First-principles data

| crystal | space group | system | measured | method | remark | result |
|---|---|---|---|---|---|---|
| CuPt₇ | Fm3̄m | uniaxially strained by -2% along [111] | unstrained CuPt7 (Fm-3m): volume = 14.77 Å³/atom (diffraction) | MEAM (force field) | - | volume per atom 14.7 Å^3/atom |
| MgSn₂O₃ | Pmn2₁ | (001) biaxial strain, ε = -1% | - | r²SCAN | - | harmonic average of the effective mass of holes over crystal directions 0.516 mₑ; median optical transition energy 4.246 eV; strain-induced change in total energy 0.921 meV per atom; average in-plane normal stress (+ tensile, − compressive) -0.671 GPa |
| GaCaP₂O₈ | C2/m | - | - | PBEsol | - | density of states within about 0.4 eV of the Fermi energy 0.566 states/eV per atom |
| SnLi₄SiS₆ | P1 | - | - | PBEsol+D3 | - | volume per atom 20.0 Å^3/atom |
| Ti₃Ta₅ | P4/mmm | - | - | PBEsol | - | density of states within about 0.2 eV of the Fermi energy 1.843 states/eV per atom |
| In2Ga2B4AsP7 | P1 | P1 order with 32% unlike pairs | - | LDA | doubtful: a label or description may not fit the structure that was computed | theoretical E_g (direct) 0.326 eV |
| Cu3AsS4 | Pm | - | - | PBEsol | - | density of states within about 0.2 eV of the Fermi energy 0.452 states/eV per atom |
| vanadium monosulfide | Cmcm | at the lattice parameters of VSe | - | PBEsol | - | highest Γ-point phonon frequency of the simulation cell 301.7 cm-1; largest local spin magnetic moment μ_spin 2.103 μB |
| SnMoSe3Te | Pm | - | - | HSE06 | - | theoretical band gap 0.00 eV |
| Zn₂BaCs₂Te₄ | C2/m | - | - | SevenNet-0+D3(BJ) (machine-learned potential) | - | volume per atom 37.9 Å^3/atom |
| CuMg₂ | P4/mmm | - | CuMg2 (orthorhombic, Fddd): formation enthalpy = -29.5 kJ/mol (298 K) | WC | - | formation enthalpy 0.03 eV per atom |
| VSn3Se8 | P-3m1 | - | - | rev-vdW-DF2 | - | density of states within about 0.4 eV of the Fermi energy 0.341 states/eV per atom; electron spin polarization in an energy window around E_F 60.54 %; largest local spin magnetic moment μ_spin 1.466 μB |
| Hf₂CaSrO₆ | P4/mmm | - | - | MS2 | doubtful | harmonic average of the effective mass of holes over crystal directions 1.268 mₑ |
| VNb₃Y₂Ge₄ | C222 | - | - | PET-OMat-S (machine-learned potential) | - | bulk modulus B 121 GPa |
| NiAlMo₈Ti₂ | P1̄ | - | - | EAM (force field) | - | VRH shear modulus G 86.73 GPa; Young's modulus (Voigt–Reuss–Hill average) 224.1 GPa; VRH Poisson's ratio 0.292; aggregate compressional wave velocity V_P 5.942 km/s; shear sound speed (polycrystalline) 3.221 km/s; Debye temperature Θ_D from the average sound velocity 427.3 K |
| In₅Te₆ | C2/m | -4.5% (010) biaxial strain, out-of-plane dimension fixed | - | PBEsol | - | density of states within about 0.4 eV of the Fermi energy 0.265 states/eV per atom; strain-induced change in total energy 39.81 meV per atom; average in-plane normal stress (+ tensile, − compressive) -5.434 GPa |